At the HSE06 hybrid DFT level, tetragonal U3Si in I4/mcm shows a spin magnetic moment μS on the uranium atom of 1.28 Bohr magnetons. According to vdW-DF-cx, cubic USi3 in Pm-3m has a spin magnetic moment μS on the uranium atom of 0.00 Bohr magnetons. According to OFR2, cubic UN in Fm-3m has a spin magnetic moment μS on the uranium atom of 1.00 Bohr magnetons. As measured, it has an ordered moment of 0.75 μB (NaCl type, for U, 0 K, neutron diffraction). According to HSE06+D3, rock-salt UO has a spin magnetic moment μS on the uranium atom of 1.76 Bohr magnetons. At the optB86b-vdW level, tetragonal UB4 in P4/mbm shows a spin magnetic moment μS on the uranium atom of 0.00 Bohr magnetons. According to PBE+D3, tetragonal USi2 has a spin magnetic moment μS on the uranium atom of 1.51 Bohr magnetons. According to vdW-DF3-opt2, fluorite UO2 has a spin magnetic moment μS on the uranium atom of 1.68 Bohr magnetons. In experiments on it, the ordered moment is 1.74 μB (fluorite, for U). At the LAK level, tetragonal UAs2 in P4/nmm shows a spin magnetic moment μS on the uranium atom of 2.13 Bohr magnetons. Experiment gives it an ordered moment of 1.61 μB (for U). According to r2SCAN meta-GGA, L12 UAl3 has a spin magnetic moment μS on the uranium atom of 2.30 Bohr magnetons.